Computed values

Crystal; Symmetry; Method; Remark; Formation energy per atom [eV per atom]; expt.
rhombohedral ScRuBi2O6; R3, No. 146; MACE-MPA-0 (machine-learned potential); -; -1.8; -
monoclinic ZrY2SiO7; Cm, No. 8; MACE-MPA-0 (machine-learned potential); -; -3.5; -
tetragonal CdCoPb2O4; P4/mmm, No. 123; rVV10; doubtful; -0.9; -
tetragonal Cd2AgCCl; P4/mmm, No. 123; WC; doubtful: it includes the strain energy of another functional's geometry; 0.3; -
Mo2S3Se; Pmn21; rev-vdW-DF2; -; -0.9; -
tetragonal LiInO; P4/mmm, No. 123; GGA-PBEsol; doubtful: it includes the strain energy of another functional's geometry; -1.2; -
monoclinic Sn2NbSe6; C2/m, No. 12; PBE+D3(BJ); -; -0.5; -
tetragonal Ti2GaCuS6; P4/mmm, No. 123; r²SCAN; doubtful: it includes the strain energy of another functional's geometry; -0.4; -
monoclinic Fe4Ag3NaF12; Pm, No. 6; PBE+U; -; -2.2; -
orthorhombic Ta2LiKO6; Pmm2, No. 25; r²SCAN+rVV10; doubtful: it includes the strain energy of another functional's geometry; -3.0; -
TaSbO5; I4mm; r²SCAN; doubtful: it includes the strain energy of another functional's geometry; -2.1; -
Sn2Si3CGe4; R3m; GGA-PBE; -; 0.4; -
orthorhombic Zn3SSe2; Imm2, No. 44; SevenNet-l3i5 (machine-learned potential); -; -0.7; -
monoclinic AlSc2GaN4; P2/m, No. 10; PET-OMAD-S (machine-learned potential); -; -1.4; -
Al4C2Sn; R3m; PET-MAD-S 1.6 (machine-learned potential); -; 0.1; -
B2 CuTi; -; GGA-PBEsol; -; 0.0; CuTi (P4/nmm): formation enthalpy = -19.2 kJ/mol (powder, high-temperature calorimetry)
trigonal TaSiC2; P3m1, No. 156; TPSS; doubtful: it includes the strain energy of another functional's geometry; -0.1; -
triclinic Cu2LiNaO4; P-1, No. 2; PBE+D3(BJ); doubtful: it includes the strain energy of another functional's geometry; -1.1; -
hexagonal TaCrAs2Cl2; P-6m2, No. 187; rev-vdW-DF2; -; -0.4; -
tetragonal ZrOSe; I-4m2, No. 119; MACE-MPA-0 (machine-learned potential); -; -1.7; -
monoclinic Ga2CdO4; Cc, No. 9; GGA-PBE; -; -1.5; Ga2CdO4 (Fd-3m): formation enthalpy = -1355 kJ/mol (298 K)
tetragonal Pd2Ni4FeMn; P-4m2, No. 115; GGA-PBE; -; -0.1; -
monoclinic RuPt3SiGe3; Pm, No. 6; r²SCAN; -; -0.5; -
rhombohedral ordered CdS0.5Se0.5; R3m, No. 160; DFT-LDA; doubtful: it includes the strain energy of another functional's geometry; -0.6; -
cubic SrGeCrNbO6; F-43m, No. 216; GGA-PBE; -; -2.2; -
monoclinic Al3TiN4; Pm, No. 6; GGA-PBE; doubtful: it includes the strain energy of another functional's geometry; -1.2; -
cubic Zr4Zn3SnO12; Im-3, No. 204; GGA-PBEsol; -; -2.6; -
orthorhombic Ag3P; Pmm2, No. 25; GGA-PBEsol; -; 0.2; -
rhombohedral ScBiO3; R3c, No. 161; GGA-PBE; -; -2.4; -
tetragonal NiIr5Sc2B2; P4/mbm, No. 127; GGA-PBE; -; -0.7; -
hexagonal Co3Ti3GeSi2; P-6, No. 174; rVV10; -; -0.7; -
rhombohedral V2Ta2SrO11; R-3m, No. 166; PBE+U; -; -3.0; -